Calculated properties

diindium trioxide in Pbcn, +3% biaxial strain in the (001) plane by r2SCAN meta-GGA → calculated smallest direct gap 1.327 eV [measured: unstrained In2O3 (cubic, Ia-3): band gap 2.8 eV]
Mg2HgZnTe4 in Pmm2, +1.6% biaxial strain in the (100) plane by HSE06 hybrid DFT → calculated smallest direct gap 1.629 eV
GaAl2N3 in Immm, +1.5% biaxial strain in the (010) plane by vdW-DF3-opt1 → calculated smallest direct gap 2.434 eV [measured: GaAl2N3 (alloy, P63mc): band gap 4.87 eV (film, optical transmittance and reflectance)]
CdZnSe2 in Cm by DSH → calculated smallest direct gap 2.288 eV [measured: CdZnSe2 (alloy, F-43m): band gap 2.1 eV (experimental value quoted from Adachi's 2009 compilation)]
Mg3HgTe4 in P-43m, -1.5% uniaxial strain along [001] by AM05 → calculated smallest direct gap 1.496 eV
MgZn5S4Se2 in P3m1, +1% biaxial strain in the (0001) plane by DD-PBE0 → calculated smallest direct gap 2.947 eV
MgGeN2 in R3m by r2SCANh → calculated smallest direct gap 1.340 eV [measured: MgGeN2 (Pna21): band gap 4.28 eV (film, optical transmittance)]
ZrTi2O6 in Cm, at 5 GPa by DD-RSH-CAM → calculated smallest direct gap 5.979 eV
MgHfN2 in I41/amd by r2SCAN+rVV10 → calculated smallest direct gap 1.151 eV
SrCaAl4O8 in F-43m by r2SCAN0 → calculated smallest direct gap 6.949 eV
CdPbS2 in R3m by GGA-PBEsol → calculated smallest direct gap 1.367 eV
NaAg4Br5 in I4/mmm, on the lattice of NaAg4Cl5 by DSH+SOC → calculated smallest direct gap 4.760 eV
plumbous oxide in Imm2, +1.6% biaxial strain in the (001) plane by r2SCAN meta-GGA → calculated smallest direct gap 1.853 eV [measured: unstrained PbO (P4/nmm): smallest direct gap 2.84 eV (300 K, optical absorption)]
GaAl3N3P in Amm2, -1.5% uniaxial strain along [010], other dimensions held by r2SCANh → calculated smallest direct gap 0.575 eV
CaCuSb in P63/mmc by HISS (remark: doubtful) → calculated smallest direct gap 1.554 eV
Cu2SnGeTe4 in I-42m by HSE06 hybrid DFT (remark: doubtful) → calculated smallest direct gap 1.172 eV
LuAl2N3 in Imm2 by HSEsol → calculated smallest direct gap 3.241 eV, directionally averaged hole effective mass (harmonic mean) 1.435 m_0, shear modulus (VRH average) 71.09 GPa, Hill Young's modulus E_H 188.5 GPa, polycrystalline Poisson's ratio ν (Hill average) 0.326, polycrystalline longitudinal elastic wave velocity v_l 6.649 km/s
BeZn3Te4 in P-4m2, +1.2% biaxial strain in the (100) plane by HSE06 hybrid DFT → calculated smallest direct gap 2.461 eV
RbK4AuP2 in R-3m by r2SCAN+D3(BJ) → calculated smallest direct gap 1.662 eV
InAlP2 in R3m, +2% biaxial strain in the (11-20) plane by HSE06 hybrid DFT → calculated smallest direct gap 1.896 eV [measured: In0.5Al0.5P (zincblende random alloy, F-43m): smallest direct gap 2.6 eV (film, low-temperature optical absorption)]
InAlN2 in P-4m2, at 1.5 GPa by TASK → calculated smallest direct gap 2.151 eV [measured: Al0.5In0.5N (alloy, wurtzite, P63mc): optical gap 2.56 eV (film, sputtered on sapphire, degenerate n-type 10^20-10^21 cm-3, Burstein-Moss shifted)]
LuAlCO in P63mc by vdW-DF2 → calculated smallest direct gap 2.371 eV
ScInAlN3 in P3m1 by vdW-DF-cx → calculated smallest direct gap 2.196 eV
BeS in Fm-3m by GW (G0W0@r2SCAN) → calculated smallest direct gap 5.298 eV